Compound & Symmetry & expt. & Functional & Cell volume per atom [Å³ per atom] \\
\hline
MnPbPd2 & Fm-3m & - & r2SCAN meta-GGA & 17.3 \\
CsCu3O2 & C2/c & CsCu3O2 (P-3m1): volume = 21.65 Å³/atom (diffraction) & r2SCAN meta-GGA & 21.7 \\
B3LaO6 & P63 & B3LaO6 (C2/c): volume = 10.53 Å³/atom (diffraction) & r2SCAN meta-GGA & 9.1 \\
Hg2HfI6 & P1 & - & vdW-DF3-opt2 & 41.3 \\
O3Te & Imma & O3Te (R-3c): volume = 11.27 Å³/atom (diffraction) & r2SCAN meta-GGA & 12.2 \\
U2O2Cl5 & Cmmm & - & r2SCAN+rVV10 & 26.6 \\
BaO6Ra2W & Fm-3m & - & r2SCANh & 17.6 \\
BaNb2P2 & I4/mmm & - & r2SCAN meta-GGA & 22.4 \\
Ca7F20Mn3 & P2/m & - & r2SCAN+U & 12.8 \\
CrNaO4Tc & P1 & - & r2SCAN+U & 12.2 \\
NeFe2F6 & Fm-3m & - & r2SCAN+U & 12.9 \\
Mn5Nb2O12 & R-3 & - & r2SCAN meta-GGA & 10.9 \\
NbSiV & I4/mmm & - & r2SCAN meta-GGA & 14.7 \\
AlCaInP2 & P63mc & - & r2SCAN meta-GGA & 23.0 \\
Ba2O6TlU & Fm-3m & - & r2SCAN+U & 16.6 \\
Cl6LiRu2 & P-31m & - & r2SCAN meta-GGA & 20.2 \\